Computed values

## macedonite (PbTiO$_3$), ε$_{biax}$ = +0.8% in the (110) plane
PBEsol results
remark: doubtful
lattice parameter c: 4.292 Å
experiment: unstrained PbTiO3 (P4mm): a = 3.904, c = 4.157 Å (295 K, experimental ambient value quoted from Joseph et al.)